Simulation summary

compound	symmetry	case	method	remark	result	measured
MoRuIrO6 (molybdenum ruthenium iridium oxide)	P3m1, no. 156	-	optB88-vdW	doubtful: it includes the strain energy of another functional's geometry	enthalpy of formation -1.31 eV per atom	-
V-Ir-Al compound V2Ir3Al	P4/mmm, no. 123	Sn-for-Al substitution (Sn_Al), on 1 of 4 sublattice sites	optB88-vdW	-	N(E) within ~0.4 eV of E_F 0.802 states/eV per atom	-
NaBa3Ta2O9 (sodium barium tantalum oxide)	P-3m1, no. 164	-	OFR2	-	N(E) within ~0.4 eV of E_F 0.645 states/eV per atom	-
(1 0 0)-oriented Al2As3B surface	I-4m2, no. 119	thickness t = 7.5 Å	SCAN+rVV10	doubtful: it includes the strain energy of another functional's geometry	surface energy per unit area 0.92 J/m²	-
Fe3Ge (iron germanide)	Pm-3m, no. 221	Bi-for-Ge substitution (BiGe), on 1 of 8 sublattice sites	DFT-r2SCAN	-	N(E) within ~0.4 eV of E_F 0.494 states/eV per atom; spin polarisation of the electronic states near the Fermi level -11.86 %; cell spin magnetic moment 61.06 Bohr magnetons; largest atomic spin magnetic moment 2.629 Bohr magnetons	-
RuPdSi4 (ruthenium palladium silicide)	R-3m, no. 166	Al-for-Si substitution (AlSi) (4-fold site), 6.25% Al doping	DFT-r2SCAN	-	N(E) within ~0.4 eV of E_F 0.385 states/eV per atom	-
Ge5La8Te	I-4, no. 82	neutral La vacancy (VLa) (9-fold site), supercell size: 28 atoms, reference: pure elements	WC	doubtful: it includes the strain energy of another functional's geometry	ΔE_f 2.45 eV	-
Li-Cu-Sn compound Li2CuSn2	I4_1/amd, no. 141	(1 0 1)-oriented surface, thickness t = 8.6 Å	DFT-r2SCAN	-	mean nearest-neighbor separation 2.591 Å; slab thickness d between the centres of the outermost atoms 7.680 Å; shortest interatomic distance d_min 2.452 Å	-
AsS6Sb3	-	ultrathin sheet	rev-vdW-DF2	doubtful	IP 5.58 eV	-
(11-20)-oriented ordered Mg0.4Cd0.6Te surface	R3m, no. 160	thickness t = 9.2 Å	DFT-PBEsol	-	calculated lowest direct band-gap energy E_dir 1.798 eV	Mg0.4Cd0.6Te (alloy, F-43m): band gap = 2.35 eV (film, 5 K)
Cu2InMnSe4 (copper indium manganese selenide)	I-42m, no. 121	Ti-for-Mn substitution (TiMn), on 1 of 4 sublattice sites	DFT (LDA)	-	N(E) within ~0.4 eV of E_F 0.326 states/eV per atom; spin polarisation of the electronic states near the Fermi level 59.10 %; cell spin magnetic moment 12.9 Bohr magnetons; largest atomic spin magnetic moment 4.262 Bohr magnetons	-
Ag-Al compound AgAl	C2/m, no. 12	(1 0 0)-oriented surface, thickness t = 4.1 Å	vdW-DF-C09	-	WF 4.17 eV	-
MnRhCoGe (manganese rhodium cobalt germanide)	F-43m, no. 216	Ga-for-Co substitution (GaCo), 25% Ga doping	DFT-HSE06	-	N(E) within ~0.4 eV of E_F 0.264 states/eV per atom; spin polarisation of the electronic states near the Fermi level 31.59 %; cell spin magnetic moment 21.62 Bohr magnetons; largest atomic spin magnetic moment 4.039 Bohr magnetons	-
SrTa2O6 (strontium tantalum oxide)	P-31m, no. 162	(10-11)-oriented surface, thickness t = 10.4 Å	HSEsol+SOC	-	CBM depth below vacuum 2.31 eV	-
L12 Fe3Ga	Pm-3m	-	DFT-PBEsol	-	total magnetic moment per atom 1.72 Bohr magnetons per atom	-
RbAuS2	P4/mbm	-	r2SCAN+SOC	-	calculated energy gap 1.39 eV	-
ScAl2N3	I-4m2	Fe substituting for Al, 1 in 10	mBJ	-	calculated widest gap in the density of states around E_F 2.025 eV; calculated gap between the highest occupied and lowest unoccupied levels 2.025 eV	-
Ca-Pd-Sn compound Ca2Pd3Sn2	R3m, no. 160	neutral Ca vacancy (VCa) (13-fold site), supercell size: 28 atoms, reference: pure elements	DFT-PBEsol	doubtful: the cell, or its vacuum, may be too small for this result	ΔE_f 1.65 eV	-
Ta2W2Se7Te	Pm	-	r2SCAN+rVV10	-	N(E) within ~0.4 eV of E_F 0.421 states/eV per atom	-
AsCu3Te4	Pmn2_1, no. 31	-	DFT-HSE06	-	calculated energy gap 0.00 eV	-
Cu2GeS3	Imm2, no. 44	Sb-for-S substitution (SbS) (next to 3 Cu and 1 Ge), on 1 of 15 sublattice sites	DFT-r2SCAN	-	N(E) within ~0.4 eV of E_F 0.204 states/eV per atom	-
In5P4As	I-4	(100) surface, 14.0 Å film	DFT-HSE06	-	CBM depth below vacuum 3.31 eV	-
AgAuMg3RhY3	P-6, no. 174	-	DFT-PBEsol	-	N(E) within ~0.4 eV of E_F 0.750 states/eV per atom	-
chalcopyrite MgP2Si	-	-	DFT-HSE06	-	calculated widest gap in the density of states around E_F 2.012 eV; calculated gap between the highest occupied and lowest unoccupied levels 2.012 eV	band gap = 2.03 eV (chalcopyrite)